With DFT-PBE, we obtain for Ge3Si5 [Pm] a lattice constant a of 6.800 Å, a lattice constant b of 3.929 Å, a lattice constant c of 12.97 Å, a density of 3.435 g/cm³, a mean distance to the nearest neighbour of 2.398 Å and a β of the conventional cell of 90.01 °.

Calculations on ZnSiO3 [Imm2] with DFT-PBEsol yield a lattice constant a of 2.751 Å, a lattice constant b of 10.86 Å, a lattice constant c of 5.868 Å, a density of 5.358 g/cm³, a mean distance to the nearest neighbour of 1.832 Å and a shortest distance from Zn to its first shell of neighbours of 1.980 Å. Experiment gives ZnSiO3 (ilmenite, R-3) a density of 5.253 g/cm³ (X-ray density, powder X-ray diffraction).

With DFT-r2SCAN, we obtain for TiMoS3 [P21/m] ((001) biaxial strain, ε = -0.75%) a lattice constant a of 6.091 Å, a lattice constant b of 3.261 Å, a lattice constant c of 8.771 Å, a density of 4.746 g/cm³, a mean distance to the nearest neighbour of 2.389 Å and a shortest distance from Mo to its first shell of neighbours of 2.340 Å.

Calculations on AgAlZr2O6 [Pmm2] (at a pressure of 5 GPa) with DFT-PBEsol yield a lattice constant a of 3.484 Å, a lattice constant b of 9.014 Å, a lattice constant c of 4.010 Å, a density of 5.449 g/cm³, a mean distance to the nearest neighbour of 1.971 Å and a mean distance from the Ag site to its 8 nearest neighbours of 2.558 Å.

Calculations on MoSSe [Cm] (at a pressure of 1 GPa) with PBE+D3(BJ) yield a lattice constant a of 25.20 Å, a lattice constant b of 3.202 Å, a lattice constant c of 5.541 Å, a density of 6.301 g/cm³, a mean distance to the nearest neighbour of 2.437 Å and a shortest distance from Se to its first shell of neighbours of 2.510 Å.

With DFT-PBEsol, we obtain for GaAl3N4 [Pm] (Pm order with 33% unlike pairs) a lattice constant a of 5.419 Å, a lattice constant b of 3.130 Å, a lattice constant c of 10.08 Å, a density of 4.014 g/cm³, a mean distance to the nearest neighbour of 1.897 Å and a β of the conventional cell of 90.00 °.

With DFT-r2SCAN, we obtain for V2GeO4F2 [Pnma] ((100) biaxial strain, ε = +2%) a lattice constant a of 9.170 Å, a lattice constant b of 9.041 Å, a lattice constant c of 5.022 Å, a density of 4.411 g/cm³, a mean distance to the nearest neighbour of 1.838 Å and a shortest distance from V to its first shell of neighbours of 1.926 Å. When V2GeO4F2 (Pnma) is measured, a = 9.336, b = 8.898, c = 4.912 Å (diffraction, on the paper's own axes).

With DFT (LDA), we obtain for Sn3SiS8 [R-3m] a lattice constant a of 7.261 Å, a lattice constant c of 16.75 Å, a density of 4.172 g/cm³ and a mean distance to the nearest neighbour of 2.421 Å.

Calculations on HfZr3O8 [I-42m] (at a pressure of 12 GPa) with DFT-PBEsol yield a lattice constant a of 4.989 Å, a lattice constant c of 10.09 Å, a density of 7.673 g/cm³, a mean distance to the nearest neighbour of 2.067 Å, a shortest distance from Hf to its first shell of neighbours of 2.063 Å and a longest distance from Hf to its first shell of neighbours of 2.063 Å.

Calculations on HfZrTiN3 [P-6m2] ((0001) biaxial strain, ε = +1%) with DFT-PBE yield a lattice constant a of 3.135 Å, a lattice constant c of 16.01 Å, a density of 8.761 g/cm³, a mean distance to the nearest neighbour of 2.235 Å, a shortest distance from Ti to its first shell of neighbours of 2.208 Å and a longest distance from Ti to its first shell of neighbours of 2.212 Å.

With DFT-r2SCAN, we obtain for YTaAg3Ga3 [P-4m2] ((110) biaxial strain, ε = +1%) a lattice constant a of 4.340 Å, a lattice constant c of 7.899 Å, a density of 8.959 g/cm³, a mean distance to the nearest neighbour of 2.850 Å, a shortest distance from Y to its first shell of neighbours of 3.015 Å and a longest distance from Y to its first shell of neighbours of 3.116 Å.

With DFT-PBE, we obtain for Mg3AsBi [Cmme] (at a pressure of 1 GPa) a lattice constant a of 8.306 Å, a lattice constant b of 9.878 Å, a lattice constant c of 6.482 Å, a density of 4.457 g/cm³, a mean distance to the nearest neighbour of 2.709 Å and a shortest distance from Bi to its first shell of neighbours of 2.939 Å.